Simulation summary

* KPO3 (Pnma): hybrid DFT (HSE06) calculated minimum vertical gap between the valence and conduction bands 6.80 eV
* Eu2OsH6 (Fm-3m): hybrid DFT (HSE06) calculated electronic band gap 2.06 eV
* InAsTe3 (P21/m, monoclinic): vdW-DF-cx volume per atom 29.1 A^3/atom
* elpasolite K2LiAlF6: DFT (r2SCAN) calculated minimum vertical gap between the valence and conduction bands 8.89 eV
* Ba2Nb5O9 (P4/mmm), (101) surface: DFT (r2SCAN) surface energy 1.48 J/m2
* Tl2Fe(SO4)2·6H2O (P21/c): r2SCAN+U K_0 27 GPa
* InAlO3 (R3c, rhombohedral): the RPA on the volume (on r2SCAN's orbitals) volume in the random-phase approximation 10.22 A^3/atom
* hexagonal Rb2MnF6: r2SCAN+U modulus of rigidity 13 GPa, tensile modulus 32 GPa
* alpha-Ti2O3: DFT (r2SCAN) enthalpy of formation -3.16 eV/atom; vs measured: formation enthalpy = -1520.8 kJ/mol (s-A (low-temperature), 298 K)
* KCu4P2 (R-3m, rhombohedral), spin-paired calculation: DFT (r2SCAN) modulus of rigidity 31.2 GPa, tensile modulus 81.5 GPa
* Ca2Ti3O8 (C2/m, monoclinic): GW (G0W0 from r2SCAN) calculated electronic band gap 4.89 eV
* Mg2TeSe (R3m), (01-15) surface: DFT (r2SCAN) (remark: may be polar) surface energy 0.58 J/m2
* Mn3Co4Al (I4/mmm), (105) surface: DFT (r2SCAN) surface energy 2.53 J/m2
* K2NaGaAs2 (Ibam, orthorhombic): DFT (r2SCAN) K_0 24 GPa
* NaLaO2 (I41/amd, tetragonal): hybrid DFT (HSE06) calculated minimum vertical gap between the valence and conduction bands 4.55 eV, calculated density 4.91 g/cm³, signed distance to the hull of all other phases (positive above) -65 meV atom⁻¹
* NaYO2 (C2/c, monoclinic): DFT (r2SCAN) K_0 101 GPa
* Tb11Rh4Cd9 (Cmmm, orthorhombic): DFT (r2SCAN) enthalpy of formation -0.59 eV/atom
* MgGa2S4 (I-4): r2SCAN+rVV10 K_0 46 GPa
* PbGa4O7 (Pmn21, orthorhombic): hybrid DFT (HSE06) calculated electronic band gap 4.47 eV
* Bi2O2(SO3) (P1, triclinic), (101)-oriented surface: r2SCAN+rVV10 (remark: may be polar) surface energy 0.71 J/m2
* PbZn2F6 (P-31m): DFT (r2SCAN) net magnetic moment μ 0.00 μB per atom
* walstromite (BaCa2Si3O9): r2SCAN+rVV10 volume per atom 13.1 A^3/atom; vs measured: volume = 13.20 Å³/atom (diffraction)
* NiAs-type PtBi: DFT (r2SCAN) volume per atom 23.0 A^3/atom; vs measured: volume = 22.13 Å³/atom (diffraction)
* Y3CuSnSe7 (10-10) surface (P63, hexagonal): DFT (r2SCAN) valence band maximum below the vacuum level 5.66 eV